DFT results

Within SevenNet-l3i5 (machine-learned potential), tetragonal In₃P₂Sb in I4̄m2 (under 3 GPa pressure) (remark: without LO-TO splitting) is found to have a highest phonon wavenumber at q = 0 (without LO–TO splitting) of 330 cm-1. In experiments on In3P2Sb (alloy, F-43m), the highest zone-centre phonon is 295 cm⁻¹ (film, room-temperature Raman scattering). Within HSE06@PBE, orthorhombic Zr₂SrBaO₆ in Cmcm (under biaxial strain of +0.8% in the (001) plane) is found to have a calculated band gap Eg of 5.27 eV. monoclinic Ni₄Pt₃CoSi₈ in Cm was studied in SevenNet-0 (machine-learned potential), where its isotropic shear modulus μ (Hill approximation) equals 40.29 GPa, its polycrystalline Young's modulus (Hill) equals 111.7 GPa, its Poisson's ratio νH in the Hill approximation equals 0.386, its longitudinal sound velocity vl (polycrystalline) equals 5.036 km s⁻¹, its aggregate shear-wave velocity VS equals 2.169 km s⁻¹ and its ΘD (elastic) equals 307.4 K. Within RPBE, rutile TaO₂ in P4₂/mnm is found to have a density of states within about 0.2 eV of the Fermi energy of 0.425 states/eV per atom. Within r²SCANh, MgZnPI in P3m1 is found to have a calculated band gap Eg of 1.87 eV. orthorhombic ZnMgCl₄ in Cmmm was studied in PBE, where its density ρ equals 2.874 g cm⁻³, its average nearest-neighbor distance equals 2.457 Å, its unit cell dimension a equals 8.530 Å, its cell length b equals 8.586 Å, its unit-cell parameter c equals 3.652 Å and its average distance from the Cl site to its 3 nearest neighbors equals 2.516 Å. rhombohedral Sn₅C₄Ge in R3m (under biaxial strain of -0.75% in the (0001) plane) was studied in rev-vdW-DF2, where its ε⊥ (normal to the (0001) plane) equals 0.782 %. Within PBEsol, rock-salt AgBr in Fm3̄m is found to have an incompressibility of 53 GPa. In the lab, it shows a bulk modulus of 40.5 GPa. monoclinic PdMgTe₄ in P2₁/c (under biaxial strain of +1% in the (010) plane) was studied in PBE, where its calculated band gap Eg equals 0.00 eV. Within r²SCAN+D3(BJ), orthorhombic ZnSn₅O₆ in Pmm2 (+1% strain applied along the [010] axis) is found to have a mh* (harmonic average over directions) of 0.792 m_0, an elastic strain energy of 0.158 meV/atom and a uniaxial stress σ (positive in tension) of 0.313 GPa. Within PBEsol0, Li2TaNbO6 in R3 (at 4 GPa) is found to have a calculated band gap Eg of 5.82 eV. Mn2NiZn in P4/mmm (-1% uniaxial strain along [100]) was studied in PBE, where its density of states within about 0.2 eV of the Fermi energy equals 0.713 states/eV per atom, its mean Fermi velocity ⟨vF⟩ equals 3.315 10⁵ m/s, its spin polarisation in the vicinity of the Fermi level equals -45.20 %, its max. atomic spin moment ms equals 3.389 μ_B, its elastic strain energy equals 0.107 meV/atom and its uniaxial stress σ (positive in tension) equals -0.286 GPa. Within PBEsol, In4Ga2P3As3 in Cm (-2% uniaxial strain along [001]) is found to have an elastic strain energy of 1.914 meV/atom and a uniaxial stress σ (positive in tension) of -1.181 GPa. Within PET-OMat-S (machine-learned potential), Hf2TiNiSi8 in Pm (+3% biaxial strain in the (001) plane) is found to have an elastic strain energy of 12.60 meV/atom and an average of the two in-plane principal stresses (tension taken as positive) of 4.190 GPa. rhombohedral Bi2Se3 in R-3m (+3% biaxial strain in the (0001) plane) was studied in revPBE+D3(BJ) (remark: doubtful: the gap is so narrow that the bands may be crossed or inverted), where its calculated lowest direct band-gap energy E_dir equals 0.065 eV. When unstrained Bi2Se3 (quintuple-layer structure, R-3m) is measured, the band gap is 0.3 eV (ARPES). A 2D sheet of Pt₂SnSSe₅ (in-plane uniaxial ε = +1%, ⊥ shortest lattice translation) was studied in PBEsol (remark: doubtful), where its electron affinity (EA) equals 4.58 eV.